Formula, Space group, Case, Functional, Remark, Result, measured
N, P63/mmc, at 1.5 GPa, MACE-MPA-0+D3(BJ) (machine-learned potential), -, lowest optical-branch frequency at the BZ center (negative for an imaginary mode) -34.58 1/cm, -
BeSe, P42/mnm, "+2% uniaxial strain along [001], other dimensions held", r²SCAN, -, elastic strain energy 3.423 meV/atom; uniaxial stress (tension positive) 3.057 GPa, -
L12 ZrPt3, Pm-3m, -1.5% biaxial strain in the (001) plane, MACE-MPA-0 (machine-learned potential), -, V/N 16.4 Å³ per atom, unstrained ZrPt3 (Pm-3m): volume = 15.88 Å³/atom (diffraction)
Cr3Ge, Pm-3n, -1% biaxial strain in the (001) plane, HSE06, -, calculated band gap 0.00 eV, "unstrained Cr3Ge (A15, Pm-3n): band gap = 0 eV (a metal, no gap)"
AlB2N3, Imm2, at 2 GPa, r²SCAN, -, first-shell B bond distance (max.) 1.635 angstrom; volume change -0.640 %, -
Hf2SSe2Te, P3m1, on the lattice of Ge2SSe2Te, LAK, -, DOS near E_F (about ±0.2 eV) 0.225 states/eV per atom, -
BiGeSbSe4, R3m, -, LDA, without LO-TO splitting, highest phonon wavenumber at q = 0 (without LO–TO splitting) 208 1/cm, -
Zr4CoPd, P4/mmm, -, PBEsol, -, magnetic moment per atom 0.07 μ_B/atom, -
Ag2CdGeS4, I-4, -, MACE-MPA-0 (machine-learned potential), -, V/N 23.8 Å³ per atom, -
Ir4S3OCl4, P3m1, -, r2SCAN+D3(BJ), doubtful: the cell and its end members may not have kept one structure, excess enthalpy over a mechanical mixture of P3m1 IrSCl and P3m1 IrOCl 8.549 meV/atom, -
CrGa2O4, P-3m1, -, PBEsol, -, DOS near E_F (about ±0.2 eV) 0.321 states/eV per atom; electron spin polarization in an energy window around E_F 74.20 %; maximum local spin moment 3.518 μB, -
KCoO2, P4/nmm, -1% biaxial strain in the (001) plane, PBEsol, not the ground state, lowest optical-branch frequency at the BZ center (negative for an imaginary mode) 97.38 1/cm, -
CdNbNi2, P4/mmm, -, PBEsol, -, E_f -0.09 eV atom⁻¹, -
Mg6Se5S, P-62m, -, LDA, -, electron effective mass m* 0.14 m_e, -
HfZn5, Cmmm, -, HSE06, without LO-TO splitting, highest phonon wavenumber at q = 0 (without LO–TO splitting) 194 1/cm, -
Cd3ZnSTe3, R3m, +3% biaxial strain in the (11-20) plane, PBEsol, -, V/N 31.1 Å³ per atom, -
CaRu2C2, Fddd, -, r2SCAN+SOC, -, calculated band gap 0.00 eV, -
solid hydrogen peroxide (HO), P41212, at 6 GPa, rVV10, -, lowest optical-branch frequency at the BZ center (negative for an imaginary mode) 126.6 1/cm, -
CuGa3As2Se2, P-4m2, -, HSE06, -, calculated lowest direct bandgap 0.940 eV, -
NaK2Br3, I4/mmm, -, TM, -, reciprocal of the direction-averaged inverse hole effective mass 1.412 m_e, -
Ti4IrRh3Sb4, P-43m, -, PBEsol, doubtful, static relative permittivity 26.7, -
BaPdSi3, I4mm, -, PBEsol, -, phonon-limited basal-plane resistivity at room temperature 17.47 μΩ·cm; phonon-limited resistivity along the c axis at room temperature 36.78 μΩ·cm; electron-phonon coupling strength λ 0.471; mean free path of electrons at room temperature 7.668 nm, -
Zr4RuPd, P4/mmm, -, r2SCAN+rVV10, -, DOS near E_F (about ±0.2 eV) 0.756 states/eV per atom, -
MgLi2SiTe4, I-42m, +1% uniaxial strain along [100], PBEsol, without LO-TO splitting, highest phonon wavenumber at q = 0 (without LO–TO splitting) 379 1/cm, -